Simulation summary

Ti₂ZrHfN₂ (Pm, #6) | PET-MAD-S 1.6 (machine-learned potential) (remark: without LO-TO splitting) | top zone-centre optical mode: 567 1/cm
BiSAt (P2₁/m, #11), uniaxially strained by +4.5% along [100] | LDA (remark: without LO-TO splitting) | top zone-centre optical mode: 248 1/cm
PbSrC₄N₄S₄ (C2, #5) | HSE06 | calculated lowest direct bandgap: 3.966 eV
In2ScAlO6 (R-3) | PBEsol | elastic modulus C13: 72.18 GPa | elastic modulus C33: 221.4 GPa | elastic modulus C44: 72.94 GPa | Poisson's ratio (Hill): 0.263 | longitudinal sound speed in the polycrystalline material: 6.800 km s⁻¹ | transverse sound velocity v_t of the polycrystalline aggregate: 3.858 km s⁻¹
GaCo₄Nb (F4̄3m, #216) | PBEsol | crystal density: 9.373 g/cm³ | nearest-neighbor distance averaged over all atoms: 2.441 angstrom | unit-cell edge length a: 6.560 angstrom | ⟨d⟩ from the Ga site to its 16 NNs: 2.748 angstrom
AlIn₃NAs₃ (Cm, #8), cell parameters taken from In₃AlNP₃ | PBEsol | lowest zone-center optical phonon frequency (negative if imaginary): 13.97 1/cm
Tl₂PBi (I4̄2d, #122) | MACE-MPA-0 (machine-learned potential) | bulk modulus: 35 GPa
CuGa3As2Se2 (P-4m2) | HSE06 | calculated lowest direct bandgap: 1.012 eV
manganese monogermanide (MnGe) (P6/mmm, #191), cell parameters taken from MnSn | PBEsol | lowest zone-center optical phonon frequency (negative if imaginary): 105.9 1/cm
tungsten mononitride (WN) (Pnma, #62) | HSE06 | calculated band-gap energy: 0.00 eV
In2Ge2O7 (C2/m), on the lattice of Y2Ge2O7 | r2SCAN | total (electronic + ionic) dielectric constant: 12.8
W₂RuTiN₄ (Pmm2, #25), cell parameters taken from TiNbW₂N₄ | PBEsol | density of states within about 0.2 eV of the Fermi energy: 0.514 states/eV per atom
LiNaS (P4/nmm, #129) | HSE06+BSE | refractive index at 589 nm including excitonic effects: 2.253
PoTe₃Cl₄ (Cm, #8) | PET-MAD-S 1.6+D3(BJ) (machine-learned potential) | cell volume per atom: 29.5 Å^3/atom
CaMg2P2 (P-3m1), -1.2% uniaxial strain along [0001] | HSE06 | calculated band-gap energy: 2.04 eV
InAl3As2Sb2 (Cm) | PET-MAD-S 1.6 (machine-learned potential) | bulk modulus: 56 GPa
lithium triniobate (LiNb₃O₈) (Cm, #8), at a pressure of 4 GPa | DD-RSH-CAM | calculated lowest direct bandgap: 5.191 eV; vs measured: LiNb3O8 (P21/c) at ambient pressure: band gap 3.76 eV (powder, diffuse reflectance)
Cd₃MgSeTe₃ (R3m, #160), shear strain of +2.4% between the [112̄0] and [0001] directions | PBEsol (remark: without LO-TO splitting) | top zone-centre optical mode: 249 1/cm
CaGaTaO5 (C2/c) | r2SCAN | hole eff. mass (directional harmonic avg.): 2.366 m_0 | maximum zone-centre vibrational frequency of the computational cell: 909.9 1/cm
RhFeBaP₂ (I4̄m2, #119), uniaxially strained by +1% along [001] | PET-OMat-S (machine-learned potential) | lowest zone-center optical phonon frequency (negative if imaginary): 82.48 1/cm
AgRu (P3m1, #156) | PBEsol | magnetic moment per atom: 0.05 μB per atom
ordered PdGe₀.₅Si₀.₅ (Pmc2₁, #26), cell parameters taken from Ni₂GeSi | HSE12+SOC | calculated band-gap energy: 0.00 eV
SrZn2Bi2 (P-3m1) | r2SCAN | cell volume per atom: 29.2 Å^3/atom
Al₂PtMo (P4/mmm, #123) | r2SCAN-L | calculated band-gap energy: 0.00 eV